{"formula": "Cs₄Pb₃F₁₀", "sg": "Pc", "xc": "r²SCAN", "net spin moment [μB per atom]": 0.00}
{"formula": "La4Sb3", "sg": "I-43d", "measured": "volume = 31.89 Å³/atom (diffraction)", "xc": "a learned potential, at 300 K with vibrations, on a structure that the potential relaxed and DFT didn't", "vibrationally corrected equilibrium volume at 300 K (machine learning interatomic potential) [Å³ per atom]": 31.96}
{"formula": "SrAu₄Zn", "sg": "Cmmm", "case": "wavelength: 827, thickness: 10", "xc": "r2SCAN+rVV10, from the optical spectrum", "conduction-electron plasma energy [eV]": 6.37}
{"formula": "Bi₄HgS₂I₂", "sg": "C2/m", "xc": "r2SCAN+D4", "effective mass of electrons [m0]": 0.31}
{"formula": "SbOCl", "sg": "Pnma", "measured": "SbOCl (P21/c): formation enthalpy = -374 kJ/mol, or -1.29 eV/atom (298.15 K)", "xc": "r2SCAN+rVV10", "ΔEf [eV atom⁻¹]": -1.31}
{"formula": "Mg₂SiO₄", "sg": "Cmc2₁", "measured": "Mg2SiO4 (Pnma): volume = 10.33 Å³/atom (298 K, diffraction)", "xc": "HSE", "volume [Å³ per atom]": 8.7}
{"formula": "Nd₂Ti₂O₇", "sg": "P1̄", "xc": "r²SCAN", "remark": "without LO-TO splitting", "ω_max(Γ) [cm^-1]": 812}
{"formula": "ordered Ta₀.₅Nb₀.₅O₂Br", "sg": "Pm", "xc": "r2SCAN with spin-orbit coupling", "r²SCAN spin-splitting energy ΔE at the VBM [meV]": 27, "Rashba parameter at the VBM (r2SCAN) [eV Å]": 0.24, "fraction of the valence-band-edge spin texture along a single axis (r2SCAN) [%]": 93, "overall uniaxial spin fraction at the valence band maximum in r²SCAN [%]": 87, "r²SCAN spin-splitting energy ΔE at the CBM [meV]": 2}
{"formula": "CsNaPbF₆", "sg": "F4̄3m", "xc": "r²SCAN", "static dielectric constant ε0": 5.1}
{"formula": "α-TiO", "sg": "C2/m", "measured": "volume = 10.80 Å³/atom (diffraction)", "xc": "r²SCAN", "volume [Å³ per atom]": 10.7}
{"formula": "TiNb₂Re", "sg": "F4̄3m", "xc": "r²SCAN", "rms Fermi velocity [10⁵ m/s]": 5.36}
{"formula": "SbPO₄", "sg": "P2₁/m", "xc": "r²SCAN", "high-frequency relative permittivity": 3.51}